DFT results

Calculations on PdAu4Sn [P-1] with SevenNet-l3i5 (machine-learned potential) yield a volume of 18.5 Å³/atom. Calculations on orthorhombic Y3Ag2AuCu3In3 [Imm2] with HSE12s yield a volume of 20.0 Å³/atom. Calculations on monoclinic InGaSSe2 [Cc] with AM05 yield a volume of 26.5 Å³/atom. In the lab, unstrained ZrRh3 (Pm-3m) shows a volume of 15.06 Å³/atom (diffraction). With PET-MAD-S 1.6 (machine-learned potential), we obtain for L12 ZrRh3 (+3.6% (111) biaxial strain) a volume of 15.9 Å³/atom. In the lab, unstrained Fe3Ge (P63/mmc) shows a volume of 12.21 Å³/atom (diffraction). Calculations on Fe3Ge [Pm-3m] (-1.6% biaxial strain in the (001) plane) with mBEEF yield a volume of 11.8 Å³/atom. Calculations on CdI2-type CaI2 with rVV10 yield a volume of 40.0 Å³/atom. Calculations on trigonal Ir2Mg3 [P-3m1] with r²SCAN yield a volume of 18.0 Å³/atom. Calculations on trigonal In3AlAs2Sb2 [P3m1] with PET-OMat-S (machine-learned potential) yield a volume of 31.4 Å³/atom. Calculations on CrB-type YCo with r2SCAN+rVV10 yield a volume of 19.8 Å³/atom. With r2SCAN+rVV10, we obtain for trigonal SnGeTe3 [P-31m] a volume of 31.8 Å³/atom. Experiment gives unstrained Nb3Au2 (I4/mmm) a volume of 17.34 Å³/atom (diffraction). Calculations on tetragonal Nb3Au2 [I4/mmm] (+3% [100] uniaxial strain) with HSE06 yield a volume of 17.7 Å³/atom. With vdW-DF-cx, we obtain for monoclinic Li2ZnBr3Cl [Cm] a volume of 26.4 Å³/atom. Calculations on Ba2CuAgCd2S5 [Cm] with HSE06 yield a volume of 24.1 Å³/atom. Calculations on rhombohedral Y6TeO12 [R-3] with HSEsol yield a volume of 13.2 Å³/atom. With PBEsol+D3, we obtain for monoclinic Mg4O3F2 [C2/m] a volume of 10.4 Å³/atom. Experimentally, unstrained AgIn2 (I4/mcm) has a volume of 22.17 Å³/atom (diffraction). With PET-OMAD-S (machine-learned potential), we obtain for phi-AgIn2 [I4/mcm] (-3% biaxial strain in the (110) plane) a volume of 21.2 Å³/atom.